polar orthorhombic (Pca21) ZrO2 with Sc on 12.5% of the cation sites and F on 6.25% of the anion sites, stress-free, one Zr28Sc4O60F4 SQS, monodomain, 1 = long axis, 3 = polarization direction with fluorite as the nonpolar reference by DFT (LDA) (remark: not checked against measurements) => 33 component of the piezoelectric stress tensor e -1.45 C/m2, 31 component of the piezoelectric stress tensor e -1.06 C/m2, 32 component of the piezoelectric stress tensor e -1.53 C/m2, 15 component of the piezoelectric stress tensor e -0.20 C/m2, 24 component of the piezoelectric stress tensor e 0.64 C/m2
short-circuited W(110)/Pca2_1-Hf0.5Zr0.5O2(001)/W(110) heterostructure, abrupt-interface single-domain slab with 8 cation planes, ordered cation arrangement, film lattice imposed in plane on bcc W, zero of polarization at cubic fluorite, 1/2 O inserted at the top interface per topmost cation, P toward the top electrode by LDA on r2SCAN+rVV10 geometries (remark: not checked against measurements) => out-of-plane electric field Ez inside the film (negative if antiparallel to P) -0.6 MV/cm
TiN(111), with a full layer of O in the places of the next N, and H on one O in three versus amorphous SiO2 with 4.1 OH per nm², initial uptake of MoCl5 after the inhibitor (dimethylamino)trimethylsilane (100 Pa; a full layer wherever it stays), precursor at 10 Pa by transition-state theory on rev-vdW-DF2//r2SCAN+rVV10 (no better than guessing on published processes) (remark: this method missed its lab check on sticking probabilities; first steps on ideal surfaces, not a film's selectivity; one patch of a glass that a learned potential made; the slab has a lower form; this approach missed its lab check on selectivity; uptake on oxidised TiN is rough) => log10(rate on oxidised TiN / rate on SiO2) at 250 °C 17.3
low-density a-InGaZnO4 (ρ = 5.53 g/cm³), In atom (neighbours O at 2.08, 2.13, 2.13, 2.22 and 2.39 Å; nearest metal Zn at 3.13 Å; 2.81 Å from the defect) at an O vacancy holding one H (charge 0; as H on metal; the missing O was bonded to 3 In and 1 Ga; nearest metals In at 1.9 Å, Zn at 2.1 Å, In at 2.3 Å, Ga at 3.0 Å and Ga at 3.5 Å) by DFT (r2SCAN) (remark: not checked against measurements; a learned potential made the glass; this method's Ga and In couplings were 30 to 70% too small in two measured radicals; the isotropic part lacks core polarization; this form is never the stable one in HSE06) => ¹¹⁵In isotropic hyperfine coupling constant 310 MHz, ¹¹⁵In HFCC (smallest-magnitude principal component) 304 MHz, principal value of A(¹¹⁵In) with the second-largest magnitude 304 MHz, A_max(¹¹⁵In) (hyperfine principal value of largest magnitude) 323 MHz
gas-phase dissociative electron attachment e⁻ + InMe2(NMe2) → InMe2⁻ + NMe2 by r2SCAN-D4//ωB97X-D3(BJ) (remark: not checked against measurements) => reaction threshold energy from thermochemistry at 0 K 1.26 eV
the reaction CH4* → CH3* + H* on Al/Ni-terminated NiAl(110) precovered with 8.5 CH3 per nm², 0.94 nm² cell by rev-vdW-DF2 (remark: the barrier may be too high, as the path starts above the reactants' lowest state) => carbon-hydrogen distance in the activated complex (bond being broken) 1.58 angstrom, modulus of the imaginary harmonic frequency of the transition structure on a rigid slab 1035 1/cm, Bader charge on the adsorbate in the transition state (net) -0.25 e, change in forward activation energy on including zero-point energy -0.09 eV
aqueous cleavage of the B-N bond of B(OH)2-NHB(NH2)2 (a cluster model of boron nitride) by H3PO4, with 3 extra explicit water molecules and 1 M etchant, via an associative route by PBE0-D3(BJ)/SMD//B3LYP-D4 (remark: this method missed its lab check) => Gibbs free energy barrier at 25 °C (largest rise from the reactants or any preceding minimum) 39.9 kJ mol⁻¹, log10 of the per-bond transition state theory rate in s⁻¹ at 25 °C in 1 M etchant 5.8
Cu (Fm-3m), [11-2]-oriented open step edge on the (111) face, unreconstructed monatomic step, vicinal (132) surface, terrace width 5.0 Å, Cu atom with coordination number 10 (cutoff 3.03 Å) by DFT-PBEsol => outward displacement from the bulk position normal to the vicinal surface 0.02 angstrom, mean bond strain with respect to the bulk crystal -0.3 %, centre of the occupied d band (εd − EF) -2.69 eV
wurtzite ZnO alloyed with Mg at 50% of the cation sites, biaxially strained (-2%) (0001) film, single Zn24Mg24O48 SQS, coherent polarization reversal through the layered hexagonal phase by r2SCAN+rVV10 (remark: this method missed its lab check; real films switch at far lower fields) => intrinsic Ec from the steepest slope of the path (forward) 32.8 MV/cm, intrinsic switching field from the maximum slope of the energy path, backward 32.8 MV/cm
the reaction Rh(cod)(Cp)* + O* → Rh(cod)* + cyclo[CH(O)CHCHCHCH]* on Rh(111), cod: 1,5-cyclooctadiene by rev-vdW-DF2 (remark: this method missed its lab check; only an estimate, as no saddle converged) => activation barrier from reactants adsorbed at infinite separation 1.01 eV
Os (P6_3/mmc), unsupported 3.02-nm-thick nanosheet with (0001) faces, made, 14 ML thick by DFT (r2SCAN) => geometry-optimised interlayer separation (layers 1 and 2 from the top) 2.079 angstrom, geometry-optimised interlayer separation (layers 2 and 3 from the top) 2.158 angstrom, geometry-optimised interlayer separation (layers 3 and 4 from the top) 2.180 angstrom
InAl7N8 (Cm), Ca on Al's site, an ordered alloy, on the 2a site with 4 N neighbours at a mean 1.91 Å by hybrid DFT (HSE06) (remark: a further charge may be stable; not checked against measurements) => most positive stable charge state 0.00 e, lowest stable net charge -1 e
O-site-doped InGaZnO4 (R3m, F/(F + O) = 1.56 at.%, N_F = 7.7×10²⁰ cm⁻³), crystal with Ga and Zn in separate layers, periodic array of neutral dopants, site beside 1 Ga and 3 Zn, at the undoped r2SCAN lattice, site symmetry 3m, no spin-orbit coupling by DFT (r2SCAN) (remark: the same calculation in HSE06 missed its lab check; another form is close in energy, and other methods may prefer it) => Fermi energy measured from the top of the valence band 2.746 eV, optical band gap widening 1.005 eV, conduction-electron optical mass m_opt 0.391 m_0, unscreened plasma energy ħω_p 1.64 eV
Pt (Fm-3m), free-standing 0.44 nm diameter [100] nanowire, 4 atoms per repeat by r2SCAN on rescaled PBEsol geometries => maximum atomic magnetic moment 0.46 μB, summed site magnetic moments Σm_i per 4-atom cell 1.84 μB
Si(nPr)Cl3 adsorbed on α-cristobalite SiO2(101) with 4.9 single silanols per nm², 0.61 intact molecules per nm² by ωB97M-V//r2SCAN+rVV10 (remark: the same calculation in r2SCAN+rVV10 missed its lab check) => energy of adsorption, negative when adsorption is favorable -0.65 eV
gas-phase reaction Mg(NEt2)2 → Mg(NEt2) + NEt2 by PBE0-D3(BJ) (remark: not checked against measurements) => DH_298 (bond dissociation enthalpy) 280.4 kJ mol⁻¹, ΔrS(298 K, 1 bar) 179 J/(mol K)
[Cu(H2O)4]⁺(aq) + C7H5N2⁻(aq) ⇌ [Cu(C7H6N2)(OH)](aq) + 3 H2O, ligand, in any protonation state: benzimidazole by ωB97M-V/SMD//B3LYP-D4 with 12 explicit outer waters (remark: this method missed its lab check; the method's mean absolute error on like measurements is 1.8 log units) => base-10 logarithm of the binding constant K at 25 °C 8.4, standard Gibbs free energy change for the reaction at 25 °C -47.9 kJ mol⁻¹
pristine p(2×2)-reconstructed Si(100) with buckled dimers, O atom (bonded to H and C) of intact adsorbed CF3COOH, adsorption density 0.85 nm⁻² by HSE06 ΔSCF on r2SCAN+rVV10 geometries (remark: not checked against measurements; at best metastable, as a reacted form is lower) => O 1s BE shift (ref. O bound to H and C in CF3COOH gas) -3.38 eV
gas-phase dissociative electron attachment e⁻ + Cr(acac) → Cr + acac⁻, acac: acetylacetonato by B2GP-PLYP-D3(BJ)//ωB97X-D3(BJ) (remark: not checked against measurements) => reaction threshold energy from thermochemistry at 0 K 0.81 eV
isolated neutral Pd–Pd atom pair, lowest-energy spin-unrestricted solution found by scalar-relativistic MP2 (remark: unlike r2SCAN's) => net unpaired electron count at an internuclear distance of 0.8 Å 2, net unpaired electron count at an internuclear distance of 1.8 Å 0.00, net unpaired electron count at an internuclear distance of 2 Å 0.00
a shorted capacitor of polar (Pca21) Hf0.5Zr0.5O2 (001) between Mo(110) electrodes, 8 cation planes thick, ordered alloy, bcc Mo strained to fit the film, abrupt single-domain model, polarization counted from cubic fluorite, with 1 O added for each outermost cation at its top interface, polarized toward the top interface by PBEsol on r2SCAN+rVV10 geometries (remark: the same calculation in HSE06 missed its lab check) => electron Schottky barrier height with polarization pointing away from the interface 1.33 eV, n-type Schottky barrier with polarisation pointing towards the interface 1.32 eV, hole barrier Φh at the interface with negative bound polarization charge 2.71 eV, Schottky barrier for holes ΦBp (P toward the contact) 2.72 eV
GeAsSe (Pnna), interstitial P atom by r2SCAN+rVV10 (remark: the spin is unsure; a lower state may be missing; the guest may have taken a host atom's site) => N_unpaired (q = +3) 0.0, N_unpaired (q = +2) 1, μ_P in the PAW sphere at defect charge state q = +2 0.00 μB
Mo atom inserted into amorphous La2O3, mean of per-cell minimum-energy sites by DD-PBE0 on r2SCAN geometries (remark: not checked against measurements; a learned potential made the glass; this method may prefer other sites) => E(+5/+6) - E_VBM 2.34 eV, E(+4/+5) - E_VBM 2.86 eV, E(+3/+4) - E_VBM 3.17 eV
polar orthorhombic (Pca21) ZrO2 with La on 6.25% of the cation sites and Nb on 6.25% of the cation sites, stress-free, one Zr28La2Nb2O64 SQS, monodomain, 1 = long axis, 3 = polarization direction with fluorite as the nonpolar reference by DFT (r2SCAN) (remark: not checked against measurements) => 33 component of the piezoelectric stress tensor e -1.82 C/m2, 31 component of the piezoelectric stress tensor e -2.53 C/m2, 32 component of the piezoelectric stress tensor e -2.03 C/m2, 15 component of the piezoelectric stress tensor e -0.37 C/m2, 24 component of the piezoelectric stress tensor e 0.80 C/m2
thermal ALD of Ru on Ru(0001) from Ru(EtCp)2, then O2, doses: 10 Pa for 2 s then 100 Pa for 10 s, with 5 s purges by a mean-field microkinetic model on optB88-vdW//rev-vdW-DF2 (worse than guessing on published processes) (remark: this model missed its lab check; the model has no sink for the precursor's carbon, so any that stays limits growth; self-limited growth) => net growth per cycle (GPC) of Ru at 400 °C 1.5 atoms/nm²
aqueous [Sn(H3SiO4)(OH)5]²⁻, octahedral, singlet, ligand bound by 1 O, protonated at O ×3; ligand, in any protonation state: silicate by B3LYP-D4/C-PCM with no outer waters => harmonic frequency of the highest-energy normal mode 3818 1/cm
interstitial In solute atom in organically modified silicate glass (SiCOH) with two methyl groups to every three Si, q = +1, mean over supercells by DFT (r2SCAN) (remark: not checked against measurements; the glass is a bond-switching model) => migration barrier over 10 Å from the lowest-energy site 0.80 eV
LiCu2Ge (Fm-3m) by RPBE => unit-cell parameter a 5.980 angstrom; vs experimental value: a = 5.892 Å (diffraction)
oxygen vacancy with incorporated nitrogen near the interface between amorphous Al2O3 and the amorphous SiO2 beneath it, 1.2 angstroms inside the Al2O3 (amorphous) from interface 1 by hybrid DFT (HSE06) (remark: one site in one model; one charge is only metastable; the glass itself may hold the carrier; includes a wider rearrangement of the stack; this method missed its lab check) => Et − Ev (+3/+2), a-Al2O3 -0.03 eV
gas-phase dissociative ionization e⁻ + BH3(py) → BH3 + pyridine⁺ + 2 e⁻, py: pyridine by B2GP-PLYP-D3(BJ)//ωB97X-D3(BJ) (remark: not checked against measurements) => reaction threshold energy from thermochemistry at 0 K 10.44 eV
Na + Ir system (two neutral atoms in free space), lowest-lying state found, central collision (b = 0), energy in the centre-of-mass frame by scalar-relativistic r2SCAN (remark: not checked against measurements; lacks spin-orbit coupling, which matters here) => classical turning point at 1 eV 1.860 angstrom, classical turning point at 3 eV 1.730 angstrom, classical turning point at 10 eV 1.497 angstrom, classical turning point at 30 eV 1.250 angstrom, classical turning point at 100 eV 0.993 angstrom
amorphous Si3N4 with 4.3 NH2 and 4.3 NH per nm², carrying the product of Mo(cht)(CO)3 → Mo(cht)(CO)2* + CO, H2 adsorbed, 1.16 nm² cell by transition-state theory on optB88-vdW//r2SCAN+rVV10 (remark: not checked against measurements; one patch of a glass that a learned potential made; the slab has a lower form) => common logarithm of k_des in s⁻¹ for the molecularly adsorbed species leaving intact at 150 °C 12.9, common logarithm of k_des in s⁻¹ for the molecularly adsorbed species leaving intact at 250 °C 13.0, common logarithm of k_des in s⁻¹ for the molecularly adsorbed species leaving intact at 350 °C 13.0, common logarithm of k_des in s⁻¹ for the molecularly adsorbed species leaving intact at 450 °C 12.9